Calculated properties

| compound | symmetry | system | functional | remark | highest phonon wavenumber at q = 0 (without LO–TO splitting) [cm-1] | experimental value |
|---|---|---|---|---|---|---|
| trigonal magnesium copper zinc oxide (MgCuZn$_{4}$O$_{6}$) | P3m1 | - | MACE-MPA-0 (machine-learned potential) | without LO-TO splitting | 533 | - |
| hcp platinum | P6$_{3}$/mmc | +4.5% biaxial strain in the (0001) plane | EAM (force field) | without LO-TO splitting | 142 | - |
| monoclinic ordered In$_{0.5}$Ga$_{0.5}$AlO$_{3}$ | Cm | -3% biaxial strain in the (010) plane | SevenNet-0 (machine-learned potential) | without LO-TO splitting | 805 | - |
| Si2N2O | Cmc21 | -1% biaxial strain in the (001) plane | PBEsol | without LO-TO splitting | 1069 | - |
| α-cristobalite germanium oxide | - | - | LDA | without LO-TO splitting | 920 | GeO2 (rutile-type, P42/mnm): highest zone-centre phonon 873 cm⁻¹ (300 K, micro-Raman spectroscopy) |
| zinc-blende mercuric selenide | - | - | PBEsol | without LO-TO splitting | 128 | highest zone-centre phonon 133 cm⁻¹ (90 K, Raman scattering) |
| tetragonal CeAsP | P4/nmm | - | MACE-MPA-0 (machine-learned potential) | without LO-TO splitting | 226 | - |
| rhombohedral WSTe | R3m | +1% biaxial strain in the (0001) plane | PBE+D3(BJ) | without LO-TO splitting | 388 | - |
| tetragonal ordered Mg$_{0.5}$Hg$_{0.5}$I$_{2}$ | P$\bar{4}$m2 | - | PBE+D3(BJ) | without LO-TO splitting | 300 | - |
| tetragonal rubidium scandium silver chloride (Rb$_{2}$ScAgCl$_{6}$) | P4/mmm | - | PET-OMat-S (machine-learned potential) | without LO-TO splitting | 300 | - |
| trigonal Sn$_{2}$CGe | P3m1 | - | r2SCAN | without LO-TO splitting | 532 | - |
| tetragonal lead strontium tantalum oxide (PbSrTa$_{2}$O$_{6}$) | P4/mmm | - | MACE-MPA-0 (machine-learned potential) | without LO-TO splitting | 557 | - |
| tetragonal MgZnGa intermetallic | I$\bar{4}$m2 | - | PET-MAD-S 1.6 (machine-learned potential) | without LO-TO splitting | 250 | - |
| tetragonal sodium copper telluride (NaCuTe) | P4/nmm | - | LDA | without LO-TO splitting | 187 | - |
| AlB2-type MgB2 | P6/mmm | +1.5% uniaxial strain along [1-100] | r2SCAN | without LO-TO splitting | 706 | - |
| rhombohedral ordered In$_{0.5}$Ga$_{0.5}$P | R3m | on the lattice of InGaAs2 | r2SCAN | without LO-TO splitting | 308 | unstrained In0.5Ga0.5P (alloy, F-43m): highest zone-centre phonon 372 cm⁻¹ (infrared transmission) |
| tetragonal RuAg intermetallic | P4/mmm | - | PBEsol | without LO-TO splitting | 215 | - |
| cubic zirconium niobium chloride (ZrNbCl$_{6}$) | Fm$\bar{3}$m | - | SevenNet-0 (machine-learned potential) | without LO-TO splitting | 321 | - |
| trigonal titania (TiO$_{2}$) | P3$_{2}$21 | +1.6% biaxial strain in the (0001) plane, other dimensions held | PET-OMAD-S (machine-learned potential) | without LO-TO splitting | 935 | unstrained TiO2 (rutile, P42/mnm): highest zone-centre phonon 826 cm⁻¹ (B2g, highest Raman-active mode) |
| cubic TiAg$_{3}$ intermetallic | Pm$\bar{3}$m | - | PBE | without LO-TO splitting | 174 | - |
| trigonal NbMoCN | P3m1 | - | MACE-MPA-0 (machine-learned potential) | without LO-TO splitting | 497 | - |
| hcp palladium | - | - | SevenNet-0 (machine-learned potential) | without LO-TO splitting | 167 | - |
| tetragonal RbZn$_{2}$AsSe | I$\bar{4}$m2 | - | PBE | without LO-TO splitting | 207 | - |
| monoclinic TiSi$_{3}$O$_{8}$ | C2/m | - | PBE | without LO-TO splitting | 862 | - |
| trigonal ordered Hf$_{0.5}$Ti$_{1.5}$NbN$_{3}$ | P3m1 | - | MACE-MPA-0 (machine-learned potential) | without LO-TO splitting | 554 | - |
| hexagonal MoAg intermetallic | P$\bar{6}$m2 | - | LDA | without LO-TO splitting | 209 | - |
| tetragonal Fe$_{3}$Co$_{2}$Pt intermetallic | P4/mmm | - | PET-OMat-S (machine-learned potential) | without LO-TO splitting | 260 | - |
| CdBrI | - | two-dimensional structure | WC | without LO-TO splitting | 171 | - |
| rhombohedral manganese cobalt titanium oxide (MnCoTi$_{2}$O$_{6}$) | R3 | - | rigid-ion Morse (force field) | not the ground state; without LO-TO splitting | 786 | - |
| Al2NP | R3m | - | PBEsol | without LO-TO splitting | 639 | - |
| monoclinic Cu$_{4}$BiAs$_{3}$S$_{4}$ | Pm | - | SevenNet-l3i5 (machine-learned potential) | without LO-TO splitting | 312 | - |
| HfZrS2Se2 | Pm | +2.4% uniaxial strain along [010] | LDA | without LO-TO splitting | 307 | - |